monoclinic CrWRh10 in Cm by HSE06 => calculated VBM–CBM gap 0.00 eV
tetragonal MgPb4SSe4 in I4/m by HSE06 => calculated VBM–CBM gap 1.35 eV
triclinic KPH in P1 by HSE06 => calculated VBM–CBM gap 2.77 eV
tetragonal Nb7Sn in I4/mmm by HISS => calculated VBM–CBM gap 0.00 eV
orthorhombic Pd7LiCu4 in Pmm2 by HSE06 => calculated VBM–CBM gap 0.00 eV
orthorhombic ordered InGaSn0.5Ge0.5Te3 in Amm2 by r2SCAN+SOC => calculated VBM–CBM gap 0.00 eV
2H-GaAs by r2SCAN => calculated VBM–CBM gap 0.94 eV; vs experiment: GaAs (phase not stated): band gap 1.43 eV (low-temperature grown)
W2Co3Al in P4/mmm by TPSS => calculated VBM–CBM gap 0.00 eV
tetragonal SrO2 in I4/mmm by r2SCANh => calculated VBM–CBM gap 4.30 eV
SnPSe in Pnna, -2% biaxial strain in the (001) plane by HSE06 => calculated VBM–CBM gap 2.10 eV
LaMnO3 in P4/mbm by r2SCAN => calculated VBM–CBM gap 0.00 eV; vs experiment: LaMnO3 (perovskite, Pnma): band gap 1.1 eV (optical measurements)
monoclinic PbSnMgTe3 in C2 by AK13 => calculated VBM–CBM gap 0.77 eV
hexagonal CrSe in P6_3/mmc by HSE06 => calculated VBM–CBM gap 0.00 eV
trigonal ordered Rb0.5K2.5P in P3m1 by WC => calculated VBM–CBM gap 0.23 eV
Fe5Ge in P-3m1, +1% biaxial strain in the (11-20) plane, other dimensions held by PBEsol+DMFT => calculated VBM–CBM gap 0.00 eV
triclinic Ag2CuPO4 in P1 by HSE06 => calculated VBM–CBM gap 1.67 eV
triclinic Nb2O5 in P-1, pressurized to 4 GPa by HSE06+D3 => calculated VBM–CBM gap 4.21 eV; vs experiment: Nb2O5 (phase not stated) at ambient pressure: band gap 3.49 eV (approximate)
monoclinic ZrO2, +3% shear deformation between [010] and [100] by HSE06 => calculated VBM–CBM gap 5.30 eV; vs experiment: unstrained ZrO2 (P21/c): band gap 5.5 eV
triclinic C4H12F4O2Se2Sn2 in P-1 by ωB97X => calculated VBM–CBM gap 9.26 eV
orthorhombic NbSe2 in Fmm2 by SCAN+rVV10 => calculated VBM–CBM gap 0.00 eV; vs experiment: NbSe2 (P63/mmc): band gap 0 eV (a metal, no gap)
cubic CsPo in F-43m by PBEsol => calculated VBM–CBM gap 0.00 eV
Pb3CdTe4 in R-3m, +2.4% biaxial strain in the (0001) plane by r2SCAN => calculated VBM–CBM gap 0.76 eV
cubic La3CoO in Pm-3m by PBEsol => calculated VBM–CBM gap 0.00 eV
tetragonal ZrGeO4 in I4_1/a, under biaxial strain of -1.5% in the (001) plane, other dimensions fixed by HSE06 => calculated VBM–CBM gap 6.05 eV